Simulation summary

## BiCrO₃ (bismuth chromite) in R32
DFT-PBE results
hole mass (harmonic mean over directions): 0.780 m_e
largest spin moment on one atom: 3.031 μB
experiment: BiCrO3 (monoclinic distorted perovskite, C2/c): ordered moment 2.55 μB (powder, for Cr, neutron diffraction)

## GaAlB2N4 in P3m1
DFT (LDA) results
hole mass (harmonic mean over directions): 0.839 m_e

## ordered HfGe₀.₅Si₀.₅O₄ in I4̄, [100] axis strained by +3%, remaining dimensions unchanged
DFT-PBEsol results
hole mass (harmonic mean over directions): 1.331 m_e
uniaxial stress, positive in tension: 12.22 GPa

## CdBe₄S₃Se₂ in R3m
DFT-PBEsol results
hole mass (harmonic mean over directions): 0.645 m_e

## ordered Mg₀.₅Hg₀.₅F₂ in Cmmm
AM05 results
remark: doubtful
hole mass (harmonic mean over directions): 1.661 m_e

## GeSi5N8 in Pm, -1.5% biaxial strain in the (001) plane
DFT-PBE results
hole mass (harmonic mean over directions): 1.196 m_e
energy relative to the unstrained cell: 6.818 meV/atom
mean in-plane stress, positive in tension: -6.690 GPa

## ordered CdS₀.₅Se₀.₂₅Te₀.₂₅ in Cm, -3% biaxial strain parallel to (001)
DFT-PBEsol results
remark: doubtful: the gap is so narrow that the bands may be inverted
hole mass (harmonic mean over directions): 0.180 m_e

## CaMg₂PBi in P3m1, under biaxial strain of +3.6% in the (112̄0) plane, other dimensions fixed
DFT-PBE results
hole mass (harmonic mean over directions): 0.176 m_e

## ZrSi₅N₈ in Pm
DFT-PBEsol results
hole mass (harmonic mean over directions): 1.199 m_e

## otavite (CdCO3) in R-3c, -1.5% biaxial strain in the (10-10) plane
DFT-r2SCAN results
hole mass (harmonic mean over directions): 1.602 m_e
energy relative to the unstrained cell: 2.432 meV/atom
mean in-plane stress, positive in tension: -1.998 GPa

## SnGe5N8 in F-43m, -1.6% uniaxial strain along [001]
DFT-PBE results
remark: doubtful
hole mass (harmonic mean over directions): 0.944 m_e

## Sc2PbZrO6 in Pmn21, +4.5% uniaxial strain along [100], other dimensions held
DFT-PBE results
hole mass (harmonic mean over directions): 2.148 m_e
uniaxial stress, positive in tension: 7.668 GPa

## ordered Mo₀.₅W₀.₅Se₂ in P3̄m1, +1.2% uniaxial strain parallel to [112̄0]
PBE+D3(BJ) results
hole mass (harmonic mean over directions): 0.905 m_e
energy relative to the unstrained cell: 1.506 meV/atom
uniaxial stress, positive in tension: 2.090 GPa

## BiInSe2Te in R3m
PBE+D3(BJ) results
hole mass (harmonic mean over directions): 0.313 m_e

## rhombohedral Al4C3 in R-3m, -0.8% biaxial strain in the (0001) plane
PW91 results
hole mass (harmonic mean over directions): 0.736 m_e
energy relative to the unstrained cell: 2.026 meV/atom
mean in-plane stress, positive in tension: -3.490 GPa

## ordered ScIn₀.₅Ga₀.₅O₃ in R3, -1.5% biaxial strain parallel to (0001)
DFT-PBEsol results
remark: doubtful
hole mass (harmonic mean over directions): 1.957 m_e